[DFT (PBEsol)] Ba2RhAu (R3m, no. 160): E_f = -0.35 eV per atom
[DD-RSH-CAM] ordered Sn0.5Ge0.5O (Pc, no. 7), ε_biax = +1% in the (010) plane: optical absorption threshold at 10 per micron = 3.927 eV, optical reflectance for 589 nm light = 17.45 %, index of refraction at 589 nm = 2.435, imaginary part of the refractive index at 589 nm = 0.000, index of refraction at 193 nm = 1.764, imaginary part of the refractive index at 193 nm = 1.218
[hybrid DFT (HSE06)] CaAu5Si2 (Immm), -0.5% uniaxial strain along [010]: electronic DOS in a window of about ±0.2 eV centered on the Fermi energy = 0.255 states/eV per atom
[r2SCAN+D3(BJ)] XeC2O4F2 (C2/m, no. 12): electron effective mass = 2.09 mₑ
[DFT (r2SCAN)] Cu3Pb (R-3m, no. 166): V/N = 15.5 Å3/atom
[optPBE-vdW] Rh4Ni3 (Cm, no. 8): electronic DOS in a window of about ±0.2 eV centered on the Fermi energy = 1.620 states/eV per atom, near-EF spin polarization = -11.71 %, max. atomic spin moment ms = 0.560 Bohr magnetons
[OFR2] Ta3Mo5 (Imm2, no. 44), ε_biax = -1% in the (100) plane: electronic DOS in a window of about ±0.2 eV centered on the Fermi energy = 0.489 states/eV per atom
[DFT (LDA)] NbMoCu2Al4 (C222): electronic DOS in a window of about ±0.4 eV centered on the Fermi energy = 0.618 states/eV per atom
[optB88-vdW] MnAlSi (Pnma, no. 62): calculated minimum direct energy gap = 0.843 eV
[PET-MAD-S 1.6 (machine-learned potential)] Ag6HgGa (P4/mmm): C44 = 32.22 GPa, Hill-averaged Poisson ratio = 0.377, polycrystalline longitudinal elastic wave velocity vl = 3.190 km/s, S-wave velocity of the polycrystalline material = 1.416 km/s, Debye temperature from elastic constants = 182.8 K
[PET-MAD-S 1.6 (machine-learned potential)] In3Ga3P5As (P3m1, no. 156), under uniaxial strain of +1% in the [1-100] direction: V/N = 23.5 Å3/atom
[r2SCAN+D3(BJ)] Cu2RhI6 (R-3, no. 148): lowest optical-branch frequency at the BZ center (negative for an imaginary mode) = 38.47 cm^-1
[DFT (r2SCAN)] Au2CuSn4 (C2/m, no. 12), ε_biax = +3% in the (010) plane: electronic DOS in a window of about ±0.2 eV centered on the Fermi energy = 0.351 states/eV per atom, mean in-plane normal stress in the tension-positive convention = 2.367 GPa
[WC] NaCrSe2 (R-3m, no. 166): V/N = 20.3 Å3/atom; vs observed: volume 20.34 Å³/atom (4 K, diffraction)
[DFT (r2SCAN)] SnSi7C3Ge5 (R3m), +2.25% shear strain between [1-100] and [11-20]: average distance from each atom to its closest neighbor = 2.130 Å, shortest center-to-vertex distance in the Si coordination polyhedron = 1.889 Å, longest Si bond length in the first coordination shell = 2.376 Å
[HSE06+D3(BJ)] C22H18O2 (P-1), at 2 GPa (remark: doubtful: the cell isn't fully relaxed): calculated E_gap = 3.13 eV
[DFT (PBEsol)] Co2PdSiO4 (Fmm2, no. 42), ε_biax = -3% in the (001) plane: magnetic moment per atom = 0.74 μ_B/atom
[vdW-DF-C09] In2CaGe (Fm-3m, no. 225) (remark: without LO-TO splitting): maximum zone-center phonon frequency (no LO-TO splitting) = 168 cm^-1
[DFT (LDA)] RbVN2 (Fd-3m, no. 227): calculated minimum direct energy gap = 0.584 eV
[MEAM (force field)] Mn2Ni3 (R-3m, no. 166): C44 = 48.11 GPa, Hill-averaged Poisson ratio = 0.331, polycrystalline longitudinal elastic wave velocity vl = 5.440 km/s, S-wave velocity of the polycrystalline material = 2.736 km/s, Debye temperature from elastic constants = 404.2 K
[BEEF-vdW] Cu3In (Pmmn): V/N = 14.9 Å3/atom
[hybrid DFT (HSE06)] SrPtO3 (Cmcm, no. 63): E_f = -1.58 eV per atom
[WC] ordered Ba0.5Ca0.5N2 (C2, no. 5): electronic DOS in a window of about ±0.2 eV centered on the Fermi energy = 0.441 states/eV per atom
[SCAN+rVV10] ordered Sn0.5Ge0.5Se (P-1, no. 2): V/N = 24.5 Å3/atom
[DFT (PBEsol)] Lu4PdPtN4 (Cmmm): electronic DOS in a window of about ±0.2 eV centered on the Fermi energy = 0.116 states/eV per atom
[optB88-vdW] kesterite Cu2ZnGeS4 (I-4): C13 = 63.21 GPa, C33 = 101.0 GPa, C44 = 43.44 GPa, Hill-averaged Poisson ratio = 0.318, polycrystalline longitudinal elastic wave velocity vl = 5.277 km/s, S-wave velocity of the polycrystalline material = 2.724 km/s
[DFT (PBEsol)] Mg2Zn3S4Se (Imm2, no. 44): E_f = -1.00 eV per atom
[DFT (r2SCAN)] Fe5Pt6Pd (Cmmm), spins ferromagnetic: electronic DOS in a window of about ±0.4 eV centered on the Fermi energy = 0.642 states/eV per atom, near-EF spin polarization = -45.61 %, max. atomic spin moment ms = 3.303 Bohr magnetons
[hybrid DFT (HSE06)] YAl (Cmcm, no. 63) (remark: doubtful: it relaxed to a cell whose proportions differ from the given one's by over 8%): S-wave velocity of the polycrystalline material = 2.463 km/s, Debye temperature from elastic constants = 278.5 K
[hybrid DFT (HSE06)] chromium(III) oxychloride, freestanding sheet, uniaxial ΔL/L0 = -0.5% along the in-plane direction orthogonal to a shortest lattice vector: ionization potential = 7.63 eV
[HSE06@PBE] Hg6TeS3Se2, freestanding sheet, in-plane strain: +1.6%, biaxial (remark: doubtful): conduction band minimum below the vacuum level = 4.78 eV
[AM05] Ti2VSi3 (Amm2), +0.5% biaxial strain in the (010) plane: V/N = 13.6 Å3/atom